Simulation summary

## ordered Ge₀.₂₅Si₀.₇₅ (R3m), (0001) in-plane biaxial strain of -1.5%
Tersoff (force field) results
energy relative to the unstrained structure: 6.154 meV atom⁻¹
mean in-plane stress (negative in compression): -3.241 GPa

## Co (Fm-3m)
SevenNet-0 (machine-learned potential) results
incompressibility: 123 GPa
lab value: bulk modulus = 182 GPa (300 K)

## Pb₃HfZr₂O₉ (Cmmm), using the Pb₃HfTi₂O₉ cell parameters
PBEsol results
calculated band gap Eg: 2.3 eV

## ZnGe₂HfO₅ (P3m1)
HSE06 results
remark: doubtful: the step to a band edge, which was taken from another method's bands, may not hold here
calculated minimum direct band gap: 1.458 eV

## Si2CO6 (C222)
PBEsol results
E_form: -2.2 eV per atom

## ordered Sn₀.₂₅Ge₀.₆₂₅Si₀.₁₂₅ (P3m1), (0001) in-plane biaxial strain of -1.6%
PBEsol results
mean in-plane stress (negative in compression): -2.493 GPa

## LaYAlGaO₆ (R3), (0001) in-plane biaxial strain of +3%
r2SCAN results
hole effective mass (harmonic mean over directions): 1.127 m₀

## NaAg₃I₄ (P4̄3m), (001) in-plane biaxial strain of +0.75%
PET-MAD-S 1.6 (machine-learned potential) results
energy relative to the unstrained structure: 0.140 meV atom⁻¹
mean in-plane stress (negative in compression): 0.068 GPa

## hexagonal Ta5Si3 (P63/mcm), -2% biaxial strain in the (0001) plane
PET-OMAD-S (machine-learned potential) results
V/N: 15 Å^3/atom
lab value: unstrained Ta5Si3 (I4/mcm): volume = 15.76 Å³/atom (diffraction)

## CaMg3 (Fm-3m)
r2SCAN results
near-Fermi-level density of states (DOS, window half-width ≈ 0.2 eV): 0.494 states/eV per atom
average vF: 6.832 10⁵ m/s

## Cd2Zn2S3Se (P3m1)
PET-OMat-S (machine-learned potential) results
lowest zone-centre optic mode frequency (negative when imaginary): 35.93 cm-1

## LuMn₄Al₈ (I4/mmm), under +1.2% shear between [110] and [001]
PET-MAD-S 1.6 (machine-learned potential) results
energy relative to the unstrained structure: 0.360 meV atom⁻¹
shearing stress (τ): 0.696 GPa